Calculated properties

crystal; space group; system; method; remark; result; experiment
tetragonal Cs₂MnF₄ (cesium manganese fluoride); I4/mmm; -; PBEsol; -; V/N 19.3 Å³ per atom; -
tetragonal intermetallic Cr₂MoAg₁₂; I4/m; -; r2SCAN; -; "density of electronic states g(E) within roughly 0.4 eV on either side of the Fermi level 0.405 states/eV per atom; spin polarisation of the electronic states near the Fermi level 15.93 %; largest on-site spin moment 4.051 μB"; -
cubic intermetallic Fe₃Al; Fm-3m; -2.4% [111] uniaxial strain; LDA; -; net magnetic moment μ 0.77 Bohr magnetons per atom; unstrained Fe3Al (Fm-3m): saturation moment per atom = 1.3 μB
monoclinic C₁₄H₁₈Au₂Cl₄N₂; C2/m; -0.75% (001) biaxial strain; r²SCAN+D3(BJ); -; "harmonic average of the effective mass of holes over crystal directions 1.339 m_e; E(ε) − E(0) 0.118 meV atom⁻¹; mean in-plane stress σ∥ (positive = tensile) -0.231 GPa"; -
tetragonal CsHBr₂; I4/mcm; +1.5% [110]/[001] shear strain; DD-r²SCANH; -; theoretical bandgap energy 7.34 eV; -
cubic CsMnCl₃ (cesium manganese chloride); Pm-3m; -; GAM; -; electron effective mass m* 1.02 m_e; -
Ba2TiOS3; Immm; -; HSEsol; -; theoretical minimum vertical band gap 1.677 eV; -
orthorhombic intermetallic MnPd₅; Amm2; -0.75% [100] uniaxial strain; r2SCAN; doubtful: the result may have an error that comes from the set-up or the analysis; largest on-site spin moment 4.307 μB; -
rhombohedral Na₂CrO₄ (sodium chromium oxide); R-3; +0.5% (0001) biaxial strain; r2SCAN; -; "lattice parameter a 14.86 Å; c lattice constant 9.902 Å; mass density 2.557 g/cm³; mean nearest-neighbour distance 1.826 Å; shortest O–neighbor distance in the first coordination shell 1.637 Å; longest center-to-vertex distance in the O coordination polyhedron 1.650 Å"; unstrained Na2CrO4 (Cmcm): density = 2.723 g/cm³ (given as specific gravity)
rhombohedral CdMgSeTe; R3m; -; AM05; -; electron effective mass m* 0.12 m_e; -
Si-III; -; -; LDA; -; V/N 17.7 Å³ per atom; volume = 18.26 Å³/atom (diffraction)
tetragonal SiTe₃; P4/mmm; -; revTPSS; -; theoretical bandgap energy 0.00 eV; -
monoclinic Ag₂ZnSnS₄ (silver zinc tin sulfide); C2; -; MACE-MPA-0 (machine-learned potential); -; energy difference ΔE with respect to the I-42m ordered configuration -15.99 meV atom⁻¹; -
monoclinic GaIn₃S₄Te₂; Cm; under 6 GPa; PET-OMat-S (machine-learned potential); -; V/N 25.2 Å³ per atom; -
tetragonal Cu₂MnHfS₄ (copper manganese hafnium sulfide); I-42m; -; HSE06; -; largest on-site spin moment 4.451 μB; -
monoclinic CaSbO₃; C2/m; -; PBEsol; -; "lowest q = 0 optical phonon frequency ν_opt (minus sign if imaginary) 16.12 1/cm; direction-averaged optical dielectric constant 5.993; long-wavelength index of refraction (isotropic average) 2.448"; -
chalcopyrite CuBSe2; I-42d; -; HSE06; -; "lattice parameter a 5.322 Å; c lattice constant 9.578 Å; mass density 5.688 g/cm³; mean nearest-neighbour distance 2.160 Å"; -
rhombohedral Tl₂PbCaSe₂Cl₂; R3m; -; r²SCAN+rVV10; -; "mass density 6.103 g/cm³; mean nearest-neighbour distance 2.978 Å; lattice parameter a 4.234 Å; c lattice constant 46.53 Å; ⟨dNN⟩ (Cl site, 3-fold coordination) 2.931 Å"; -
Ca2ScIn3O8; Cm; -; HSE06; -; "lattice parameter a 10.47 Å; unit cell dimension b 3.174 Å; c lattice constant 10.46 Å; mass density 5.707 g/cm³; mean nearest-neighbour distance 2.148 Å; conventional unit cell angle β 90.03 deg"; -
monoclinic LaNa₂BiS₄ (lanthanum sodium bismuth sulfide); P2/m; in the LaAg₂BiS₄ lattice; vdW-DF-cx; -; theoretical bandgap energy 1.79 eV; -
triclinic C₁₄H₁₄Cl₂N₂OHg; P-1; -; optB88-vdW; doubtful: it includes the strain energy of another functional's geometry; formation energy from the elements -0.17 eV per atom; -
orthorhombic Sr₂Cu₂O₅ (strontium copper oxide); Pbam; -2% [001] uniaxial strain; PBEsol; -; V/N 12.0 Å³ per atom; -
8H-ZnS; P63mc; -; r2SCAN; -; V/N 19.6 Å³ per atom; volume = 19.71 Å³/atom (8-layer polytype, diffraction)
monoclinic C₄H₁₂AgN₂O₆; C2/c; -; HSEsol; -; theoretical bandgap energy 0.00 eV; -
CaTlInPbCl6; R3; on the lattice of CaTlInPbBr6; SCAN; -; theoretical minimum vertical band gap 3.868 eV; -
NiPd8In5; Amm2; -; MACE-MPA-0 (machine-learned potential); -; V/N 17.0 Å³ per atom; -
orthorhombic YMnC₂ (yttrium manganese carbide); Cmcm; spin-parallel state; HSEsol; -; net magnetic moment μ 0.48 Bohr magnetons per atom; -
tetragonal intermetallic InBi; I4/m; -; PBEsol; -; density of electronic states g(E) within roughly 0.2 eV on either side of the Fermi level 0.522 states/eV per atom; -
hexagonal KYS₂ (potassium yttrium sulfide); P6₃/mmc; -; r2SCAN; -; V/N 25.9 Å³ per atom; KYS2 (R-3m): volume = 25.54 Å³/atom (293 K, diffraction)
Na2AlH5; P4/mmm; +2.4% biaxial strain in the (110) plane; r²SCAN+rVV10; -; V/N 12.1 Å³ per atom; -
triclinic As₂TeSeBr₂; P1; -; rVV10; -; electron effective mass m* 0.34 m_e; -
La3Au2; P4/mbm; -; HISS; -; V/N 29.9 Å³ per atom; -